ordered Mg<sub>0.75</sub>Zn<sub>0.25</sub>O in Pm-3m, No. 221 by mBJ => calculated widest gap in the density of states around E<sub>F</sub> 4.040 eV, calculated ε(lowest unoccupied) − ε(highest occupied) 4.040 eV
Cs<sub>2</sub>PbO<sub>3</sub> in Cmc2<sub>1</sub>, No. 36, Sb substitutional on Pb (Sb<sub>Pb</sub>), 1 in 6 by r2SCAN+rVV10 (remark: doubtful: the moment doesn't fit the electron count, so bands are partly filled on this k-mesh) => calculated widest gap in the density of states around E<sub>F</sub> 1.805 eV, calculated ε(lowest unoccupied) − ε(highest occupied) 0.000 eV
ordered Si<sub>0.5</sub>Ge<sub>2.5</sub>N<sub>4</sub> in Pm, No. 6 by HSE06@PBE => calculated widest gap in the density of states around E<sub>F</sub> 4.051 eV, calculated ε(lowest unoccupied) − ε(highest occupied) 4.051 eV
PbCdSe2 in P3m1 by HSE06@PBE => calculated widest gap in the density of states around E<sub>F</sub> 1.383 eV, calculated ε(lowest unoccupied) − ε(highest occupied) 1.383 eV
BaZrO<sub>3</sub> in I4/mcm, No. 140 by PBE+rVV10L => calculated widest gap in the density of states around E<sub>F</sub> 3.125 eV, calculated ε(lowest unoccupied) − ε(highest occupied) 3.125 eV [experiment: BaZrO3 (perovskite, Pm-3m): band gap 5.0 eV (powder, optical spectroscopy)]
ordered Zr<sub>0.75</sub>Hf<sub>0.25</sub>O<sub>2</sub> in Amm2, No. 38, neutral O vacancy defect (Vac<sub>O</sub>) (site 6 of 6), 24-atom cell by DFT-PBE => calculated widest gap in the density of states around E<sub>F</sub> 2.824 eV, calculated ε(lowest unoccupied) − ε(highest occupied) 1.058 eV
reidite (ZrSiO4) in I41/a, neutral Si vacancy, 24-atom cell by DFT-PBE => calculated widest gap in the density of states around E<sub>F</sub> 3.429 eV, calculated ε(lowest unoccupied) − ε(highest occupied) 0.533 eV [experiment: undoped ZrSiO4 (amorphous): band gap 6.0 eV]
MgAlInTiN<sub>4</sub> in P3m1, No. 156, neutral Mg vacancy defect (Vac<sub>Mg</sub>), 32-atom cell by HSEsol (remark: doubtful: the moment doesn't fit the electron count, so bands are partly filled on this k-mesh) => calculated widest gap in the density of states around E<sub>F</sub> 0.483 eV, calculated ε(lowest unoccupied) − ε(highest occupied) 0.000 eV, total spin magnetic moment of the cell 1.5 Bohr magnetons, largest on-site spin moment 0.343 Bohr magnetons
wurtzite InN in P6<sub>3</sub>mc, No. 186, neutral N vacancy defect (Vac<sub>N</sub>), 36-atom cell by DFT (LDA) => calculated widest gap in the density of states around E<sub>F</sub> 0.835 eV, calculated ε(lowest unoccupied) − ε(highest occupied) 0.000 eV [experiment: undoped InN (wurtzite, P63mc): band gap 0.7 eV (298 K, approximate)]
ScYSi<sub>2</sub>O<sub>7</sub> in C2, No. 5, neutral Si vacancy defect (Vac<sub>Si</sub>), 33-atom cell by HSEsol => calculated widest gap in the density of states around E<sub>F</sub> 3.203 eV, calculated ε(lowest unoccupied) − ε(highest occupied) 1.832 eV, total spin magnetic moment of the cell 4 Bohr magnetons, largest on-site spin moment 0.993 Bohr magnetons
GeC<sub>3</sub>O<sub>8</sub> in C2, No. 5, B substitutional on C (B<sub>C</sub>) (site 2 of 2), 1 in 6 by B3LYP => calculated widest gap in the density of states around E<sub>F</sub> 5.249 eV, calculated ε(lowest unoccupied) − ε(highest occupied) 0.966 eV, total spin magnetic moment of the cell 1 Bohr magnetons, largest on-site spin moment 0.187 Bohr magnetons
orthorhombic PbCl<sub>2</sub>, In substitutional on Pb (In<sub>Pb</sub>), 1 in 8 by DFT (LDA) => calculated widest gap in the density of states around E<sub>F</sub> 1.746 eV, calculated ε(lowest unoccupied) − ε(highest occupied) 0.084 eV [experiment: PbCl2 (Pnma): band gap 4.86 eV (probably a direct gap, at an unstated temperature, from optical spectra, on microcrystals embedded in NaCl)]
argutite (GeO<sub>2</sub>), In substitutional on Ge (In<sub>Ge</sub>), 1 in 8 by DFT-r2SCAN => calculated widest gap in the density of states around E<sub>F</sub> 2.334 eV, calculated ε(lowest unoccupied) − ε(highest occupied) 0.000 eV [experiment: undoped GeO2 (rutile, P42/mnm): band gap 4.68 eV]
TiCl<sub>3</sub>, 2D slab by RPBE => calculated widest gap in the density of states around E<sub>F</sub> 2.498 eV, calculated ε(lowest unoccupied) − ε(highest occupied) 0.043 eV
ordered Cd<sub>0.5</sub>Hg<sub>0.5</sub>I<sub>2</sub> in P-4m2, No. 115, Te substitutional on I (Te<sub>I</sub>) (next to 2 Cd), 6.25% Te by PBE+D3 => calculated widest gap in the density of states around E<sub>F</sub> 1.266 eV, calculated ε(lowest unoccupied) − ε(highest occupied) 0.000 eV
Cd<sub>2</sub>TiSnO<sub>6</sub> in R3, No. 146, neutral Cd vacancy defect (Vac<sub>Cd</sub>) (site 1 of 2), 40-atom cell by DFT-HSE06 => calculated widest gap in the density of states around E<sub>F</sub> 2.715 eV, calculated ε(lowest unoccupied) − ε(highest occupied) 0.238 eV, total spin magnetic moment of the cell 2 Bohr magnetons, largest on-site spin moment 0.432 Bohr magnetons